tetragonal BCr2
functional: DFT (PBEsol)
volume per atom: 9 Å3/atom
lab value: volume = 9.67 Å³/atom (diffraction)

R-Nb2O5 (C2/m, No. 12)
functional: DFT (PBEsol)
volume per atom: 14 Å3/atom
lab value: volume = 14.64 Å³/atom (diffraction)

SnPtTa4Te12 (P-1)
functional: rev-vdW-DF2
volume per atom: 28 Å3/atom

GeIrZr (Pnma, No. 62)
functional: DFT (PBEsol)
volume per atom: 16 Å3/atom

CsH2PO4 (Fdd2)
functional: DFT (PBEsol)
volume per atom: 14 Å3/atom
lab value: CsH2PO4 (P21/m): volume = 14.67 Å³/atom (diffraction)

Mg4SeTe3 (Amm2)
functional: HSE06 hybrid DFT
volume per atom: 32 Å3/atom

SrMg2Ir2 (I4/mmm)
functional: N12
volume per atom: 21 Å3/atom

ordered BaVNiAs0.5P1.5 (C2, No. 5)
functional: DFT (PBEsol)
volume per atom: 19 Å3/atom

AlTa6W5 (Immm, No. 71)
functional: PET-OMat-S (machine-learned potential)
volume per atom: 17 Å3/atom

Cu2VSeS3 (Cm)
functional: r²SCAN+D3(BJ)
volume per atom: 21 Å3/atom

Mn2Pt6Ni (Fmmm)
functional: MACE-MPA-0 (machine-learned potential)
remark: not the ground state
volume per atom: 15 Å3/atom

LaSi (P2_1/m, No. 11)
functional: HSE06 hybrid DFT
volume per atom: 26 Å3/atom
lab value: LaSi (Pnma): volume = 25.16 Å³/atom (diffraction)